Zr2N2Se in P6_3/mmc was studied in DFT (r2SCAN), where its magnetization M equals 0.00 Bohr magnetons per atom. InTe in Fm-3m was studied in isotropic Eliashberg theory in r2SCAN, where its superconducting critical temperature Tc (isotropic Migdal–Eliashberg, r2SCAN) equals 3.4 K. In experiments on InTe (Fm-3m), the superconducting temperature is 3.5 K (NaCl type, high-pressure phase, approximate). Within HSE06+D3, C4H4O2N4 in Fmmm is found to have a formation enthalpy of -0.37 eV/atom. Within DFT (r2SCAN), Th4Si3Te2 in R-3m is found to have a bulk modulus B of 84 GPa. Within PBEsol, Reuss's bound at 300 K, Al3HfScC4 in P6_3mc is found to have a PBEsol-calculated K_Reuss at room temperature of 178.4 GPa. Within hybrid DFT (HSE06), Li3SbTe3 in R3m is found to have a magnetization M of 0.00 Bohr magnetons per atom. Within hybrid DFT (HSE06), Mg2SrBaS4 in Cm is found to have a calculated smallest valence-to-conduction band separation at the same k-point of 3.65 eV. Ba2CdSi2O7 in P-421m was studied in DFT (r2SCAN), where its mass per unit volume equals 4.74 g/cc, its energy relative to the most stable decomposition products equals -13 meV/atom and its cohesive energy Ec equals 5.79 eV/atom. michenerite (PdBiTe) was studied in r2SCAN with spin-orbit coupling, where its average band spin splitting at the Fermi energy calculated with r2SCAN equals 70 meV. Within DFT (r2SCAN), calcite-type AlBO3 is found to have an electron effective mass of 1.04 m_e. Within DFT (r2SCAN), AlAg2BS4 in Pc is found to have a maximum phonon frequency ω_max at the Gamma point (no NAC) of 639 1/cm, a wavenumber of the most intense infrared absorption band of 571 1/cm, an IR intensity ratio I_max/ΣI of 20 %, an IR intensity of the strongest mode of 634 km/mol per formula unit and a volume-normalised total infrared band strength of 21.21 km/mol per Å³. Within DD-r2SCANH with spin-orbit coupling, RbAgI4O12 in P1 is found to have a DD-r2SCANH minimum direct gap minus fundamental gap of 0.05 eV. CuGaGe in F-43m was studied in DFT (r2SCAN), where its mean atomic volume equals 16.3 Å3/atom. Within r2SCAN, of the electrons alone, at long wavelengths, CaIrO3-type MgNaF3 is found to have an optical index n of 1.390 and a birefringence of 0.009. When MgNaF3 (neighborite, Pnma) is measured, the size of the birefringence is 0.003 (at 589 nm). When MgNaF3 (orthorhombic perovskite (neighborite), Pnma) is measured, the refractive index is 1.364 (at 589 nm). WZr6Sb2 in P-62m was studied in DFT-PBEsol, where its mass per unit volume equals 8.40 g/cc and its density of states at the Fermi level equals 0.65 per eV per atom. TaRb3Se4 in Pnma was studied in r2SCAN+rVV10, where its calculated Kane energy EP of the lowest direct interband transition equals 0.00 eV. Within DFT (r2SCAN), Cu8HfLu7Si8 in P-3m1 is found to have a mean atomic volume of 17.1 Å3/atom. Within hybrid DFT (HSE06), NbBaO2N in Pma2 is found to have a formation enthalpy of -2.33 eV/atom. Na2O2 in I41/a was studied in r2SCAN+rVV10, where its mean atomic volume equals 14.0 Å3/atom. In experiments on Na2O2 (P-62m), the volume is 12.48 Å³/atom (diffraction). Within DFT (r2SCAN), dolomite-type SrSnB2O6 in R-3 is found to have a mass per unit volume of 4.51 g/cc, an energy relative to the most stable decomposition products of -17 meV/atom and a cohesive energy Ec of 6.07 eV/atom. RbGaCl4 in Pnma was studied in r2SCAN+rVV10, where its magnetization M equals 0.00 Bohr magnetons per atom. Within DFT (r2SCAN), ZnBeSe4C4N4 in I-4 is found to have a static relative permittivity of 4.4. NiCs2Cl6 in Fm-3m was studied in the Bethe-Salpeter equation (on r2SCAN's bands), where its BSE binding energy of the lowest singlet exciton equals 1.416 eV, its energy separation from S1 to the first bright excitonic state equals 940 meV, its total oscillator strength per unit volume of the lowest-energy bright exciton equals 0.56 per nm³ and its singlet–triplet energy gap ΔEST equals 294.7 meV. Within DFT (r2SCAN), Ga2Ir3La in P6/mmm is found to have a mass per unit volume of 13.40 g/cc, an energy relative to the most stable decomposition products of -41 meV/atom, a cohesive energy Ec of 5.91 eV/atom and a density of states at the Fermi level of 0.56 per eV per atom. CdSO4·H2O in P2_1/c was studied in r2SCAN+rVV10, where its magnetization M equals 0.00 Bohr magnetons per atom. CaZn2P2 in P-3m1 was studied in HSE06+D3 (remark: without LO-TO splitting), where its highest optical phonon frequency at Γ equals 319 1/cm. Rh2SrP2 in I4/mmm was studied in DFT (r2SCAN), where its unscreened plasma frequency ωp from the r²SCAN functional equals 4.34 eV, its ρ(300 K) for 8 nm × 8 nm wire from r2SCAN equals 46.5 uOhm cm, its Ziman resistivity ρe-ph at T = 77 K (r²SCAN) equals 5.98 uOhm cm, its r2SCAN phonon-limited TCR at room temperature equals 0.37 % per K, its Drude momentum relaxation time at room temperature calculated with r²SCAN equals 6.8 fs and its ρ_max/ρ_min over crystal directions in r2SCAN equals 1.28. Rb6HCl3 in P3m1 was studied in r2SCAN+rVV10, where its magnetization M equals 0.00 Bohr magnetons per atom. CdZnGe2O6 in R3 was studied in DFT (r2SCAN), where its electron effective mass equals 0.25 m_e. Within DFT-PBEsol, IrBaSi in P2_13 is found to have a logarithmic average phonon frequency ω_log of 10.7 meV, a defect-free London length λL of 91 nm, a coherence length ξ of the defect-free superconductor of 31 nm, a superconducting gap variation over the Fermi surface of 10 % and a product λ⟨ω²⟩ of EPC constant and mean square phonon frequency of 330 meV². Within r2SCAN+rVV10, NaLi2F3 in P-62m is found to have a mass per unit volume of 2.10 g/cc, an energy relative to the most stable decomposition products of 163 meV/atom and a cohesive energy Ec of 4.14 eV/atom. Within r2SCAN+rVV10, SrAs in R-3m is found to have a mass per unit volume of 4.41 g/cc, a cohesive energy Ec of 3.76 eV/atom and a density of states at the Fermi level of 0.195 per eV per atom.